ZrSe$_3$ [Cmcm], under 4.5 GPa pressure
functional: r2SCAN+D3(BJ)
volume: 22.2 Å3/atom
expt.: ZrSe3 (P21/m) at ambient pressure: volume 23.74 Å³/atom (diffraction)

Ca$_2$LaIn$_9$ [I4/mmm]
functional: r²SCAN
volume: 26.2 Å3/atom

YScZr$_6$Cu$_4$ [I4mm]
functional: r2SCAN+SOC
ΔE$_f$: -0.10 eV per atom

BaMgSbH [P4/nmm]
functional: SevenNet-0 (machine-learned potential)
remark: without LO-TO splitting
highest Γ-point phonon frequency: 781 cm⁻¹

La$_4$O$_3$ [I4/mmm]
functional: r²SCAN
volume: 19.8 Å3/atom

C$_{10}$H$_4$F$_3$NO$_2$S [P2$_1$/c], under 8 GPa pressure
functional: optB88-vdW
remark: doubtful
hole effective mass (harmonic mean over directions): 4.561 m_0

Be8CoIrAl2 [P-4m2], at 3 GPa
functional: PET-MAD-S 1.6 (machine-learned potential)
volume: 8.9 Å3/atom

Cd2HgSnTe4 [P1]
functional: HSE
ρ: 6.408 g/cm3
average nearest-neighbor distance: 2.848 Å
lattice parameter a: 4.546 Å
unit-cell edge length b: 7.652 Å
lattice constant c: 7.889 Å
mean bond length between the Sn site and its 4 nearest neighbours: 3.069 Å

Ta$_4$TiCrFe$_2$ [P4/mmm]
functional: DFT-LDA
remark: doubtful: it includes the strain energy of another functional's geometry
ΔE$_f$: -0.15 eV per atom

Cs$_4$SrCaMg$_2$Bi$_4$ [C2]
functional: r²SCAN
ρ: 4.931 g/cm3
average nearest-neighbor distance: 3.356 Å

SbH$_4$Br [P4/nmm]
functional: PET-MAD-S 1.6+D3(BJ) (machine-learned potential)
volume: 15.2 Å3/atom

La$_2$Ni$_2$In [P4/mbm]
functional: DFT-LDA
volume: 21.0 Å3/atom